DFT results

Task: estimate the DFT-r2SCAN result for the (001) orthorhombic Cr₃GeC surface (Cmcm, No. 63) (CrGe-terminated, with Cr beneath and, on the other side, Cr-terminated, with C beneath).
Answer: average surface formation energy 1.83 J/m² and azimuthally averaged mean surface stress (tensile > 0) 2.4 N/m

Q: What does DFT-r2SCAN give for the (213̄1) rhombohedral Y₆ZrO₁₂ surface (R3̄, No. 148) (terminated by O (out of 3 O), with 3 O and O beneath, from the bulk band edges)?
A: The valence band maximum below the vacuum level is 6.42 eV.

Task: estimate the r²SCAN with HSE06 band edges result for P-site Ge in orthorhombic MoFe₂P₁₂ (Pbcn, No. 60) (site 8d at 0.17 0.02 0.8, in the growth that favours it most).
Answer: defect formation energy at mid-gap 0.78 eV

Task: estimate the DFT-r2SCAN result for a randomly mixed alloy of AgₓCu₁₋ₓAlO₂ (x = 0.5) (R3̄m, No. 166).
Answer: ΔEf -2.22 eV per atom

Q: What does DFT-r2SCAN give for B on Ga's site next to interstitial N in wurtzite GaN (P63mc)?
A: The pairing energy (B_Ga⁺ + Nᵢ²⁺ → (B_Ga-Nᵢ)³⁺, > 0 is attractive) is 1.58 eV, the pairing energy (B_Ga⁰ + Nᵢ²⁺ → (B_Ga-Nᵢ)²⁺, > 0 is attractive) is 1.36 eV, the pairing energy (B_Ga⁰ + Nᵢ⁺ → (B_Ga-Nᵢ)⁺, > 0 is attractive) is 0.97 eV, the pairing energy (B_Ga⁰ + Nᵢ⁰ → (B_Ga-Nᵢ)⁰, > 0 is attractive) is 1.46 eV and the pairing energy (B_Ga⁰ + Nᵢ⁻ → (B_Ga-Nᵢ)⁻, > 0 is attractive) is 1.60 eV.

Q: What does r²SCAN+rVV10 with HSE06 band edges give for Ge-site Al in tetragonal Cd₂GeSiAs₄ (I4̄, No. 82) (in the growth that favours it most)?
A: The energy of formation for net charge 0 with the electron chemical potential at the VBM is 0.62 eV and the energy of formation for net charge -1 with the electron chemical potential at the VBM is 0.64 eV.

Task: estimate the r²SCAN with HSE06 band edges result for the O self-interstitial in orthorhombic Sm(SeO₃)Cl (Pnma, No. 62).
Answer: emission FWHM at 300 K for electron capture in charge state -1 0.83 eV

Task: estimate the DFT-r2SCAN result for F on O's site next to Zr on Al's site in alpha-Al2O3 (R-3c) (remark: some electrons of F_O–Zr_Al(-3) may be the host's own).
Answer: (2-/3-) level relative to the valence band maximum 6.92 eV

Q: What does DFT-r2SCAN give for vacancy-mediated In diffusion on the Ru sublattice in hexagonal elemental ruthenium (P6₃/mmc, No. 194) (hcp)?
A: The three-dimensional migration energy is 2.58 eV, the max. ETS over solute jumps is 0.92 eV, the Ea for diffusion is 4.89 eV, the E_f^vac is 2.89 eV and the vacancy–solute binding energy (positive values indicate attraction) is 0.57 eV.

Q: What does DFT-r2SCAN give for a neutral Ga vacancy in rhombohedral InGaF₆ (R3̄, No. 148) (Ga-rich)?
A: The E_f (unrelaxed) is 15.86 eV and the total magnetic moment change ΔM is 1 Bohr magnetons.

Task: estimate the DFT-r2SCAN result for triclinic Ca₄TiN₄ (P1̄, No. 2).
Answer: cell volume per atom 15.7 Å³ per atom
In experiments on it, the volume is 15.77 Å³/atom (diffraction).

Task: estimate the r²SCAN+rVV10 result for the (0001) hexagonal molybdenum(IV) selenide surface (P6̄m2, No. 187) (Se-terminated, with Mo beneath).
Answer: cleavage energy Ecl 15.5 meV/Å² and isotropic surface stress f (tensile positive) 0.0 N/m